[PBE] antiperovskite MgCo3C (space group Pm-3m, No. 221): mean atomic volume = 11 Å3/atom
[r²SCAN] CuAuBr2 (space group R-3m, No. 166): mean atomic volume = 21 Å3/atom
[PBEsol] Hf2Zr3TiN6 (space group Cm, No. 8), under biaxial strain of +1.5% in the (001) plane: mean atomic volume = 12 Å3/atom
[PBE+U] TlCoW2O8 (space group P1, No. 1): mean atomic volume = 18 Å3/atom
[PBEsol+D3(BJ)-ATM] ordered In0.5Ga0.5Se (space group P-6m2, No. 187): mean atomic volume = 25 Å3/atom
[PET-OMat-S (machine-learned potential)] HfTiS4 (space group P-4m2): mean atomic volume = 20 Å3/atom
[PBEsol+D3(BJ)] AuAgGa2 (space group Fm-3m, No. 225), 6 GPa: mean atomic volume = 15 Å3/atom
[PBEsol] Cu2ZnHfS4 (space group I-4, No. 82), +1% strain applied along the [110] axis: mean atomic volume = 19 Å3/atom
[PET-OMat-S (machine-learned potential)] sodium ferrite (NaFeO2) (space group C2/m, No. 12), +1% strain applied along the [001] axis: mean atomic volume = 11 Å3/atom; vs expt.: unstrained NaFeO2 (Pna21): volume 13.60 Å³/atom (diffraction)
[rigid-ion Morse (force field)] ordered Sn0.5Si0.5O2 (space group P2_1, No. 4), 2.5 GPa (remark: doubtful: it relaxed to a cell whose proportions differ from the given one's by over 8%): mean atomic volume = 11 Å3/atom
[r²SCAN] RuCoSi4 (space group P4/mmm, No. 123), 16 GPa: mean atomic volume = 13 Å3/atom
[PBE] ordered Mg0.5Zn0.5O (space group P3m1, No. 156): mean atomic volume = 12 Å3/atom
[PBEsol] Sr2TiNbO6 (space group P4/mmm, No. 123), under biaxial strain of +2.4% in the (110) plane: mean atomic volume = 13 Å3/atom
[PBE] HfSn3O8 (space group Pm, No. 6), -1.6% strain applied along the [100] axis: mean atomic volume = 18 Å3/atom
[WC] tantalum phosphide (TaP) (space group Fm-3m, No. 225): mean atomic volume = 16 Å3/atom
[PBE] ordered PbS0.5Se0.5 (space group R-3m, No. 166), under biaxial strain of +1.2% in the (10-10) plane: mean atomic volume = 29 Å3/atom
[PET-OMat-S (machine-learned potential)] orthorhombic nickel germanide: mean atomic volume = 14 Å3/atom; vs expt.: volume 13.40 Å³/atom (diffraction)
[PBE+U] Li2Ag3FeF8 (space group R-3m, No. 166): mean atomic volume = 14 Å3/atom
[EAM (force field)] Fe2Co3Ni3 (space group Fmmm), -3% uniaxial strain along [010]: mean atomic volume = 11 Å3/atom
[PBEsol] Sn2Si3CGe4 (space group Imm2, No. 44), under biaxial strain of -1% in the (001) plane: mean atomic volume = 21 Å3/atom
[PBE] CuAu-I ordered InGaAs2 (space group P-4m2): mean atomic volume = 27 Å3/atom
[PBE] β-quartz silica: mean atomic volume = 14 Å3/atom; vs expt.: volume 13.23 Å³/atom (diffraction)
[PBE] In2GaNAs2 (space group P3m1, No. 156), 6 GPa: mean atomic volume = 21 Å3/atom
[PBE] LaCuCoSn2 (space group P4/nmm, No. 129): mean atomic volume = 21 Å3/atom
[MACE-MPA-0 (machine-learned potential)] GeSn2N4 (space group P21/m), at 5 GPa: mean atomic volume = 15 Å3/atom
[r²SCAN] YHf2TaO8 (space group I-4, No. 82): mean atomic volume = 12 Å3/atom
[PBE+D3(BJ)] PdPtSe2 (space group C2/m, No. 12): mean atomic volume = 19 Å3/atom
[r²SCAN] NaTaSO2 (space group P4/mmm, No. 123), under biaxial strain of +2% in the (110) plane: mean atomic volume = 16 Å3/atom
[PBEsol] barium stannate (BaSnO3) (space group Imma, No. 74), +0.8% strain applied along the [001] axis: mean atomic volume = 14 Å3/atom; vs expt.: unstrained BaSnO3 (Pm-3m): volume 13.87 Å³/atom (diffraction)
[PET-OMat-S (machine-learned potential)] K3BaSe2Br (space group P4/mmm, No. 123): mean atomic volume = 42 Å3/atom
[LAK] PbSn4Se5 (space group I4/mmm, No. 139): mean atomic volume = 30 Å3/atom
[r²SCAN] ScAlNb2O8 (space group C222), +1.2% biaxial strain in the (010) plane: mean atomic volume = 12 Å3/atom